DFT results

Compound  Space group  System  measured  Theory  Remark  Result
VWN2  R-3m  -  -  r²SCAN  doubtful  electronic density of states near the Fermi level (within about 0.2 eV) 0.743 states/eV per atom; mean magnitude of the group velocity on the Fermi surface 4.586 10⁵ m/s
ordered InSe0.5S0.5  -  two-dimensional crystal  -  GGA-PBE  -  lowest optical-branch frequency at the BZ center (negative for an imaginary mode) 22.78 cm^-1
Cr4FeMnS8  F-43m, No. 216  -3% [110] uniaxial strain  -  GGA-PBE  not the ground state  calculated band gap 0.00 eV
ordered InTe0.6S0.4  I4/mmm, No. 139  -  -  GGA-PBEsol  -  formation enthalpy -0.31 eV/atom
NbGa2SbO8  Cm, No. 8  -  -  r²SCAN  -  formation enthalpy -2.11 eV/atom
B2 HfRu  Pm-3m  -  -  GGA-PBEsol  -  electronic density of states near the Fermi level (within about 0.2 eV) 0.231 states/eV per atom; mean magnitude of the group velocity on the Fermi surface 7.269 10⁵ m/s; direction-averaged Drude plasma frequency 4.442 eV; direction-averaged ρλ 20.78 10⁻¹⁶ Ω m²
CrAgRb2F6  Fm-3m, No. 225  -  -  GGA-PBE  -  net magnetization 0.30 μB per atom
Rb4TiSe4  P-43m  -  -  GGA-PBE  -  electron effective mass m* 1.76 m_e
SnHfSrBaO6  Pmmm, No. 47  -0.8% [010] uniaxial strain  -  GGA-PBE  -  elastic strain energy 0.641 meV per atom; uniaxial stress (tension positive) -1.828 GPa
Ca4BiAs  I4mm  at 1 GPa  -  PET-OMAD-S (machine-learned potential)  -  lowest optical-branch frequency at the BZ center (negative for an imaginary mode) 70.55 cm^-1
TiGeSi  C2/c, No. 15  (001) biaxial strain, ε = +0.8%  -  PET-MAD-S 1.6 (machine-learned potential)  -  cell volume per atom 15.0 A^3/atom
antifluorite Li2S  -  -  -  GGA-PBE  -  lowest optical-branch frequency at the BZ center (negative for an imaginary mode) 321.4 cm^-1
alpha-MoSi2  I4/mmm, No. 139  -  a = 3.2, c = 7.88 Å (tetragonal), density 6.3 g/cm³ (theoretical (full) density)  GGA-PBE  -  a 3.217 angstrom; c lattice constant 7.874 angstrom; D_calc 6.199 g/cm^3; average nearest-neighbor distance 2.605 angstrom; min. Mo–1NN distance 2.620 angstrom; distance from molybdenum to the furthest atom in its first coordination sphere 2.638 angstrom
cubic antiperovskite SnSr3O  -  -  -  MACE-MPA-0 (machine-learned potential)  -  cell volume per atom 27.5 A^3/atom
InGa3TeSe3  P3m1  +3% biaxial strain in the (0001) plane, other dimensions held  -  PBE+D3(BJ)  doubtful: the gap is so narrow that the bands may be crossed or inverted  calculated smallest valence-to-conduction band gap at the same k-point 0.106 eV
cubic TiBaO3  -  -  -  rSCAN  doubtful: it includes the strain energy of another functional's geometry  relative energy E_rel (reference: Amm2 structure) 4.63 meV per atom
BaSrSi4  P-3m1  -  -  PET-OMat-S (machine-learned potential)  -  modulus of rigidity (Hill average) 35.96 GPa; Young's modulus (Voigt–Reuss–Hill average) 87.56 GPa; single-crystal elastic constant C11 111.8 GPa; single-crystal elastic constant C12 44.04 GPa; single-crystal elastic constant C13 24.13 GPa; single-crystal elastic constant C33 73.26 GPa
Zr2NbScCl6  Amm2, No. 38  P = 1.5 GPa  -  rVV10  -  cell volume per atom 21.7 A^3/atom
GaAuSSe  -  two-dimensional crystal, constrained to the InGaSSe lattice  -  GGA-PBE  -  electronic density of states near the Fermi level (within about 0.2 eV) 0.597 states/eV per atom
Ga2SeS  P-6m2  at 1 GPa  -  LDA  -  cell volume per atom 21.4 A^3/atom
Zn3Ag  P-6m2, No. 187  (0001) biaxial strain, ε = +3.6%  -  GGA-PBE  -  a 2.964 angstrom; c lattice constant 8.541 angstrom; D_calc 7.767 g/cm^3; average nearest-neighbor distance 2.717 angstrom; min. Ag–1NN distance 2.776 angstrom; distance from silver to the furthest atom in its first coordination sphere 2.964 angstrom
Sb2Te3  C2/c, No. 15  P = 2 GPa  Sb2Te3 (rhombohedral, R-3m) at ambient pressure: band gap 0.3 eV  HSE  -  calculated band gap 0.00 eV
CrFeO4  -  two-dimensional crystal  -  WC  -  net magnetization 0.67 μB per atom
MnPS3  -  sheet  -  LDA (VWN)  -  largest on-site spin moment 1.819 Bohr magnetons
Co3Cu5  P-6m2, No. 187  -  -  EAM (force field)  -  lowest optical-branch frequency at the BZ center (negative for an imaginary mode) -79.70 cm^-1
ZrGeO4  I-4m2, No. 119  -  ZrGeO4 (I41/a): highest zone-centre phonon 802 cm⁻¹ (powder, Raman spectroscopy)  rigid-ion Morse (force field)  doubtful: it relaxed to a cell whose proportions differ from the given one's by over 8%; without LO-TO splitting  top zone-centre optical mode 981 cm^-1
Zr2PbSrO6  Amm2, No. 38  constrained to the CaPbZr2O6 lattice  -  HSEsol  -  calculated smallest valence-to-conduction band gap at the same k-point 4.607 eV
BaAu4Bi2  R-3m  +1% biaxial strain in the (0001) plane  -  PET-MAD-S 1.6 (machine-learned potential)  -  cell volume per atom 26.8 A^3/atom
Ir5NiZn6B3  Cmcm  -  -  GGA-PBE  -  formation enthalpy -0.26 eV/atom
TaScBa2O6  P4/mmm, No. 123  +1.5% [100] uniaxial strain  -  rSCAN  -  cell volume per atom 14.1 A^3/atom
forsterite (Mg2SiO4)  -  -  band gap 7.8 eV (forsterite)  AM05  -  calculated band gap 4.84 eV
Ni4Co2FeMn  C2/m, No. 12  -1.2% [001] uniaxial strain  -  GGA-PBE  -  net magnetization 1.31 μB per atom